First-principles data

compound & symmetry & case & method & remark & result & experimental value \\
\hline
KO$_4$Cl & I4$_1$/a, tetragonal & - & r²SCAN & doubtful & m$_h$* (harmonic average over directions) 4.535 m₀ & - \\
3R-MoS$_2$ & R3m, rhombohedral & +1.5% shear, axes [0001] and [11$\bar{2}$0] & GFN1-xTB (tight binding) & doubtful: it relaxed to a cell whose proportions differ from the given one's by over 8% & m$_h$* (harmonic average over directions) 0.991 m₀; strain energy 0.115 meV atom⁻¹; σ$_{shear}$ 0.134 GPa & unstrained MoS2 (2H, P63/mmc): hole mass = 0.8 m_e (in the basal plane, 20 K, ARPES) \\